Simulation summary

| Crystal | Space group | System | Method | Result | expt. |
|---|---|---|---|---|---|
| FeB | Pnma | -1.5% [100] uniaxial strain | DFT (PBEsol) | average DOS within approximately ±0.2 eV of the Fermi level 0.817 states/eV per atom; spin polarization P close to the Fermi level -78.87 %; maximum local spin moment 1.140 μB; ΔE vs. the undeformed cell 1.153 meV/atom; stress along the uniaxial loading direction (positive for tension) -3.053 GPa | unstrained FeB (Pnma): ordered moment 1.1 μB (for Fe, 4 K, magnetisation) |
| CuCe2S4 | I4/mmm | - | DFT (r2SCAN) | magnetic moment per atom 0.24 μ_B/atom | - |
| TaTiSiGe | Pmmm | -2% isotropic strain within the (010) plane | revTPSS | calculated band gap 0.00 eV | - |
| CuNiRu | Fmm2 | under 5 GPa pressure | PET-OMAD-S (machine-learned potential) | cell volume per atom 11.8 Å^3/atom | - |